DFT results

compound	space group	case	functional	result	experimental value
LuPd2Sn	Fm-3m	+1.5% shear strain between [001] and [110]	DFT-HSE06	lowest optical phonon at the zone centre (negative if imaginary) 65.35 cm⁻¹	-
RbKBaSrBr6	R3	-	DFT-r2SCAN	lowest optical phonon at the zone centre (negative if imaginary) 40.34 cm⁻¹; mean electronic relative permittivity 2.566; long-wavelength refractive index (mean over directions) 1.602; birefringence (extraordinary less ordinary index) -0.008	-
MgHgBeS3	Imm2	-4.5% biaxial strain in the (001) plane	DFT-PBEsol	lowest optical phonon at the zone centre (negative if imaginary) 24.27 cm⁻¹	-
AgPd₂Sn	P4mm	-	PET-OMat-S (machine-learned potential)	lowest optical phonon at the zone centre (negative if imaginary) 73.04 cm⁻¹	-
columbite-type O₂Sn	-	under +1.8% shear between [010] and [100]	DFT-PBEsol	lowest optical phonon at the zone centre (negative if imaginary) 135.4 cm⁻¹	-
F₄HLi₅	R-3m	+3% biaxial strain parallel to (0001)	DFT-r2SCAN	lowest optical phonon at the zone centre (negative if imaginary) 109.1 cm⁻¹; mean electronic relative permittivity 2.219; long-wavelength refractive index (mean over directions) 1.490; birefringence (extraordinary less ordinary index) -0.044	-
CaCu₃	R-3m	-	DFT-PBEsol	lowest optical phonon at the zone centre (negative if imaginary) 79.29 cm⁻¹; resistivity from phonons at 300 K (in the basal plane) 6.276 μΩ cm; resistivity from phonons at 300 K (along c) 22.26 μΩ cm; electron-phonon coupling constant λ 0.306; electrons' mean free path at 300 K 13.04 nm	-
As₂CsMg₄P	P4/mmm	1.5 GPa	DFT-PBEsol	lowest optical phonon at the zone centre (negative if imaginary) 53.12 cm⁻¹	-
Au₂SbSi	R3m	-	DFT-PBEsol	lowest optical phonon at the zone centre (negative if imaginary) 57.85 cm⁻¹; resistivity from phonons at 300 K (in the basal plane) 27.80 μΩ cm; resistivity from phonons at 300 K (along c) 33.11 μΩ cm; electron-phonon coupling constant λ 1.173; electrons' mean free path at 300 K 3.524 nm	-
As₃GaIn₃Sb	Pmm2	at the lattice parameters of In₃GaP₃Sb	DFT-r2SCAN	lowest optical phonon at the zone centre (negative if imaginary) 30.46 cm⁻¹	-
Mo₄W₅	I4/mmm	-	PET-OMAD-S (machine-learned potential)	lowest optical phonon at the zone centre (negative if imaginary) 117.6 cm⁻¹	-
Cd₆HfO₈	Fm-3m	-	DFT-r2SCAN	lowest optical phonon at the zone centre (negative if imaginary) 56.26 cm⁻¹; birefringence (extraordinary less ordinary index) 0.000	-
CaF₆InV	P312	[0001] axis strained by -2.25%, remaining dimensions unchanged	PET-OMat-S (machine-learned potential)	lowest optical phonon at the zone centre (negative if imaginary) 59.48 cm⁻¹	-
Cd₂CuInS₄	I-42m	-	DFT-PBEsol	lowest optical phonon at the zone centre (negative if imaginary) 61.22 cm⁻¹; mean lattice thermal conductivity at 300 K 9.829 W/(m K); lattice thermal conductivity across the c axis at 300 K 9.870 W/(m K); lattice thermal conductivity along the c axis at 300 K 9.749 W/(m K); mean lattice thermal conductivity at 300 K with a single isotope of each element 10.06 W/(m K)	-
Br₆InMgRb	P312	-	DFT-HSE06	lowest optical phonon at the zone centre (negative if imaginary) 42.01 cm⁻¹	-
CN₂Nb₂Ti	I4/mmm	-	PET-MAD-S 1.6 (machine-learned potential)	lowest optical phonon at the zone centre (negative if imaginary) 125.3 cm⁻¹	-
Bi₂Cd₂Sr	C2/m	at the lattice parameters of SrZn₂Bi₂	DFT-r2SCAN	lowest optical phonon at the zone centre (negative if imaginary) 41.08 cm⁻¹	-
C₄NbTi₃	Pmmm	-	DFT-PBEsol	lowest optical phonon at the zone centre (negative if imaginary) 205.8 cm⁻¹; electron-phonon coupling constant λ 0.405; electrons' mean free path at 300 K 8.367 nm	-
Ag₂GaInTe₄	I-4	4 GPa	DFT-r2SCAN	lowest optical phonon at the zone centre (negative if imaginary) 14.92 cm⁻¹	-
GeSiTa₂Ti₂	P4mm	under +1.5% shear between [110] and [001]	DFT-PBEsol	lowest optical phonon at the zone centre (negative if imaginary) 83.11 cm⁻¹	-
Nb₂Zn	P4/nmm	-	DFT-r2SCAN	lowest optical phonon at the zone centre (negative if imaginary) 58.44 cm⁻¹	-
SrZrPb2O7	C2	-	SevenNet-l3i5 (machine-learned potential)	lowest optical phonon at the zone centre (negative if imaginary) 58.39 cm⁻¹	-
ZnSnP2	P-4m2	+0.8% biaxial strain in the (001) plane	DFT-PBEsol	lowest optical phonon at the zone centre (negative if imaginary) 79.99 cm⁻¹; mean lattice thermal conductivity at 300 K 45.85 W/(m K); lattice thermal conductivity across the c axis at 300 K 47.70 W/(m K); lattice thermal conductivity along the c axis at 300 K 42.13 W/(m K); mean lattice thermal conductivity at 300 K with a single isotope of each element 54.58 W/(m K)	unstrained ZnSnP2 (I-42d): thermal conductivity 4.2 W/(m K) (polycrystal, 300 K, flash thermal diffusivity)
NiSc₂Tl	P4/mmm	-	MACE-MPA-0 (machine-learned potential)	lowest optical phonon at the zone centre (negative if imaginary) 69.20 cm⁻¹	-